Computed values

Crystal, Symmetry, System, Method, Remark, Result, lab value
CoTi, Pm-3m, -, DFT-LDA, -, density of states within about 0.2 eV of the Fermi level 1.332 states/eV per atom; mean Fermi velocity 3.236 10⁵ m/s; largest spin moment on one atom 0.000 μB, -
SnHfSe4, Cmmm, -, RPBE+SOC, -, density of states within about 0.2 eV of the Fermi level 0.194 states/eV per atom, -
VPtS4, P2/m, -, DFT-LDA, -, density of states within about 0.2 eV of the Fermi level 0.438 states/eV per atom; spin polarisation near the Fermi level 71.65 %; largest spin moment on one atom 1.007 μB, -
FeTlO3, R-3c, -3% isotropic strain within the (10-10) plane, DFT (PBEsol), -, density of states within about 0.2 eV of the Fermi level 0.471 states/eV per atom; spin polarisation near the Fermi level -48.27 %; largest spin moment on one atom 2.713 μB, -
Ni, -, -, DFT (PBE), -, density of states within about 0.2 eV of the Fermi level 1.639 states/eV per atom; mean Fermi velocity 2.874 10⁵ m/s; spin polarisation near the Fermi level -78.74 %; largest spin moment on one atom 0.638 μB, "ordered moment = 0.6 μB (fcc, for Ni, 0 K, neutron diffraction)"
FeBiO3, R3c, -1% isotropic strain within the (0001) plane, DFT (PBEsol), not the ground state, "density of states within about 0.2 eV of the Fermi level 0.580 states/eV per atom; spin polarisation near the Fermi level -63.96 %; largest spin moment on one atom 2.540 μB; energy relative to the unstrained cell 1.873 meV/atom; mean in-plane stress, positive in tension -2.707 GPa", "unstrained FeBiO3 (perovskite, R3c): ordered moment = 3.7 μB (for Fe, neutron diffraction)"
Co, Fm-3m, -, DFT-LDA, -, density of states within about 0.2 eV of the Fermi level 1.099 states/eV per atom; mean Fermi velocity 3.921 10⁵ m/s; spin polarisation near the Fermi level -73.48 %; largest spin moment on one atom 1.631 μB, "Co (cubic close-packed (fcc), nanocrystalline, Fm-3m): ordered moment = 1.8 μB (film, 21.6 nm, for Co, 300 K, SQUID magnetometry)"
Cd4SnSeTe4, R3m, -, DFT-LDA, -, density of states within about 0.2 eV of the Fermi level 0.209 states/eV per atom, -
AlRu2Ta, P4/mmm, under +1.5% shear between [100] and [001], r2SCAN meta-GGA, -, density of states within about 0.2 eV of the Fermi level 0.205 states/eV per atom; mean Fermi velocity 4.993 10⁵ m/s; energy relative to the unstrained cell 1.235 meV/atom; shear stress 1.798 GPa, -
SnCuAg2, P3m1, -, r2SCAN meta-GGA, -, density of states within about 0.2 eV of the Fermi level 0.286 states/eV per atom; mean Fermi velocity 11.13 10⁵ m/s, -
MoWAl, Imm2, -, WC, -, density of states within about 0.2 eV of the Fermi level 0.647 states/eV per atom; mean Fermi velocity 4.825 10⁵ m/s, -
Bi5Pb, P-62m, at a pressure of 6 GPa, PBE+D3, doubtful, density of states within about 0.2 eV of the Fermi level 0.516 states/eV per atom, -
WTiTe4, P-6m2, -, optB88-vdW, "doubtful: the k-mesh, or the interpolation on it, may be too coarse", density of states within about 0.2 eV of the Fermi level 0.320 states/eV per atom, -
NbTa5, P2/m, +1.5% isotropic strain within the (001) plane, DFT (PBEsol), -, "density of states within about 0.2 eV of the Fermi level 1.333 states/eV per atom; energy relative to the unstrained cell 6.535 meV/atom; mean in-plane stress, positive in tension 3.712 GPa", -
GaCdMg, I-4m2, -, PBE+D3(BJ), -, density of states within about 0.2 eV of the Fermi level 0.424 states/eV per atom; mean Fermi velocity 11.22 10⁵ m/s, -
ScTaFe2, Fm-3m, -, DFT (PBEsol), doubtful, density of states within about 0.2 eV of the Fermi level 0.296 states/eV per atom; mean Fermi velocity 2.527 10⁵ m/s, -